Simulation summary

BaCaSi (Pnma) by HSE06 → calculated E_g^dir 0.57 eV, bandgap calculated with spin–orbit coupling (SOC) 0.58 eV
γ-tritin tetranitride by r2SCAN → calculated E_g^dir 0.92 eV [experiment: band gap = 1.6 eV (powder, soft X-ray absorption and emission spectroscopy)]